At the HSE06 hybrid DFT level, ZrRuI6 (#157) shows a calculated widest gap in the density of states around EF of 2.449 eV and a calculated E_LUMO − E_HOMO of 2.449 eV.
According to HSE06 hybrid DFT, SnGe3SeTe3 (#6) has a calculated widest gap in the density of states around EF of 0.662 eV and a calculated E_LUMO − E_HOMO of 0.662 eV.
At the SOGGA level, a substitutional Te impurity at the Se site (Te_Se) (site 2 of 3) in La3MnGaSe7 (#173) (1 out of 28) (remark: not the ground state) shows a calculated widest gap in the density of states around EF of 0.565 eV and a calculated E_LUMO − E_HOMO of 0.565 eV.
Experiment gives undoped CuGaS2 (chalcopyrite, I-42d) a band gap of 2.4 eV. According to r2SCAN meta-GGA, a substitutional Ta impurity at the Ga site (Ta_Ga) in chalcopyrite CuGaS2 (#122) (1 out of 8) has a calculated widest gap in the density of states around EF of 0.546 eV.
At the HSE06 hybrid DFT level, a neutral vacant Si site (Va_Si) in Hg2SiS4 (#82) (35-atom host supercell) shows a calculated widest gap in the density of states around EF of 2.014 eV and a calculated E_LUMO − E_HOMO of 2.014 eV.
In the lab, undoped ZnS (β (cubic)) shows a band gap of 3.6 eV (direct). According to HSE06 hybrid DFT, a substitutional vanadium impurity at the Zn site (site 3 of 8) in ZnS (#156) (1 out of 24) has a calculated widest gap in the density of states around EF of 1.786 eV, a calculated E_LUMO − E_HOMO of 0.000 eV, a M_tot per cell of 3 μB and a maximum local spin moment of 2.529 μB.
When Al0.5In0.5P (alloy, F-43m) is measured, the smallest direct gap is 2.61 eV (film, 6e+17 carriers per cm³, p-type cladding layer in laser structure, photoreflectance). According to DFT-LDA, a substitutional Cd impurity at the In site (Cd_In) (site 3 of 3) in InAlP2 (#6) (1 out of 6) has a calculated widest gap in the density of states around EF of 1.309 eV and a calculated E_LUMO − E_HOMO of 0.000 eV.
According to evGW0@r2SCAN, Sn2Pt2S5Se3 (#6) has a calculated widest gap in the density of states around EF of 1.466 eV and a calculated E_LUMO − E_HOMO of 1.466 eV.
At the B1WC level, Sr3SbBr3 (#221) shows a calculated widest gap in the density of states around EF of 2.344 eV and a calculated E_LUMO − E_HOMO of 2.344 eV.
At the HSE06 hybrid DFT level, In substituting for Pb in PbZn3S4 (P-43m) (1 in 4) shows a calculated widest gap in the density of states around EF of 1.454 eV and a calculated E_LUMO − E_HOMO of 0.000 eV.
According to HSE06 hybrid DFT, ScIn4AlN6 (#5) has a calculated widest gap in the density of states around EF of 2.085 eV and a calculated E_LUMO − E_HOMO of 2.085 eV.
According to DFT (PBEsol), a neutral native Zn interstitial (Zn_i) in Hg2Zn3S4Se (#119) (30-atom host supercell) has a calculated widest gap in the density of states around EF of 0.303 eV and a calculated E_LUMO − E_HOMO of 0.303 eV.
At the r2SCAN+D3(BJ) level, Ge substituting for As in KNa2AsI6 (R3) (1 in 4) shows a calculated widest gap in the density of states around EF of 2.108 eV and a calculated E_LUMO − E_HOMO of 0.302 eV.
According to r2SCAN meta-GGA, Zn substituting for Ga (site 1 of 3) in GaAlAsSb (Cm) (1 in 9) has a calculated widest gap in the density of states around EF of 0.828 eV and a calculated E_LUMO − E_HOMO of 0.000 eV.
According to r2SCAN+D3(BJ), a substitutional Te impurity at the S site (Te_S) (site 2 of 2) in Ag2B2S3Se (#5) (1 out of 12) has a calculated widest gap in the density of states around EF of 1.919 eV and a calculated E_LUMO − E_HOMO of 1.919 eV.
At the HSEsol level, a substitutional In impurity at the Ga site (In_Ga) in CaGa2As2 (#194) (1 out of 28) shows a calculated widest gap in the density of states around EF of 0.452 eV and a calculated E_LUMO − E_HOMO of 0.452 eV.
At the DFT (PBEsol) level, a neutral Al antisite on the Sc site (Al_Sc) (site 1 of 4) in Sc5Al3N8 (#99) (32-atom host supercell) shows a calculated widest gap in the density of states around EF of 0.377 eV and a calculated E_LUMO − E_HOMO of 0.377 eV.
At the DFT-LDA level, a substitutional Bi impurity at the Te site (Bi_Te) in KHgTlTe (#216) (1 out of 8) shows a calculated widest gap in the density of states around EF of 0.844 eV and a calculated E_LUMO − E_HOMO of 0.000 eV.
According to r2SCANh, a substitutional Ba impurity at the Sr site (Ba_Sr) (8-fold site) in Sr3SiO5 (#140) (1 out of 12) has a calculated widest gap in the density of states around EF of 5.142 eV and a calculated E_LUMO − E_HOMO of 5.142 eV.
At the HSE06 hybrid DFT level, a substitutional N impurity at the O site (N_O) (site 2 of 8) in Hf3ZrO8 (#6) (1 out of 16) (remark: doubtful) shows a calculated widest gap in the density of states around EF of 2.434 eV.
According to DD-r2SCANH, Sn2Si5Ge7 (P1) has a calculated widest gap in the density of states around EF of 0.816 eV and a calculated E_LUMO − E_HOMO of 0.816 eV.
According to r2SCAN+rVV10, CsNbP2O8 (C2/m) has a calculated widest gap in the density of states around EF of 3.248 eV and a calculated E_LUMO − E_HOMO of 3.248 eV.
At the r2SCAN meta-GGA level, a substitutional K impurity at the La site (K_La) in LaNi2O4 (#15) (1 out of 4) shows a calculated widest gap in the density of states around EF of 0.403 eV and a calculated E_LUMO − E_HOMO of 0.403 eV.
At the HSE06+D3(BJ) level, HfZrSSe3 (P-3m1) shows a calculated widest gap in the density of states around EF of 0.984 eV and a calculated E_LUMO − E_HOMO of 0.984 eV.
According to r2SCAN meta-GGA, Bi substituting for Te in Cu4TiTe4 (I-42m) (1 in 16) has a calculated widest gap in the density of states around EF of 0.687 eV and a calculated E_LUMO − E_HOMO of 0.000 eV.
As measured, undoped BN (hexagonal, P63/mmc) has a band gap of 5.95 eV (single crystal, direct). According to HSE06 hybrid DFT, a substitutional Fe impurity at the B site (Fe_B) in h-BN (1 out of 24) has a calculated widest gap in the density of states around EF of 3.331 eV, a calculated E_LUMO − E_HOMO of 3.331 eV, a M_tot per cell of 5 μB and a maximum local spin moment of 3.675 μB.
According to PBE0-1/3, davemaoite (CaSiO3) (#221) has a calculated widest gap in the density of states around EF of 7.404 eV and a calculated E_LUMO − E_HOMO of 7.404 eV.
According to DFT (PBEsol), a substitutional Pb impurity at the As site (Pb_As) (site 2 of 2) in a sheet of As2S2Se (1 out of 8) has a calculated widest gap in the density of states around EF of 1.835 eV and a calculated E_LUMO − E_HOMO of 0.000 eV.
At the HSE06 hybrid DFT level, a substitutional Ge impurity at the As site (Ge_As) in Tl2BiAsTe4 (#10) (1 out of 4) shows a calculated widest gap in the density of states around EF of 0.516 eV and a calculated E_LUMO − E_HOMO of 0.000 eV.
According to HSEsol+SOC, double perovskite Ba2MgUO6 has a calculated widest gap in the density of states around EF of 3.669 eV and a calculated E_LUMO − E_HOMO of 3.669 eV.
According to mBJ, HgZn3S4 (#31) has a calculated widest gap in the density of states around EF of 2.594 eV and a calculated E_LUMO − E_HOMO of 2.594 eV.
According to DFT-LDA, a substitutional As impurity at the P site (As_P) in Na2ThP2 (#164) (1 out of 18) has a calculated widest gap in the density of states around EF of 1.304 eV and a calculated E_LUMO − E_HOMO of 1.304 eV.